Simulation summary

Within r²SCAN+D3(BJ), triclinic C14H4Cl6N4 (P-1, triclinic) is found to have a calculated lowest direct band-gap energy E_dir of 2.224 eV.
monoclinic TiPd2Ag4 (C2/m, monoclinic) (at 20 GPa) was studied in r²SCAN, where its lattice parameter along the a axis equals 9.029 angstrom, its b equals 3.699 angstrom, its c lattice constant equals 6.148 angstrom, its mass density equals 11.26 g/cm³, its average nearest-neighbour interatomic distance equals 2.647 angstrom and its shortest Ti nearest-neighbour distance equals 2.615 angstrom.
C2H5NO2 (P1) (at 4 GPa) was studied in r²SCAN+rVV10, where its cell volume per atom equals 7 Å³ per atom. In the lab, C2H5NO2 (P1) at ambient pressure shows a volume of 7.68 Å³/atom (100 K, diffraction).
triclinic ordered BeSn0.5Ge0.5P0.5As1.5 (P1, triclinic) (at 0.5 GPa) was studied in GGA-PBEsol, where its conduction-band effective mass equals 0.30 m0.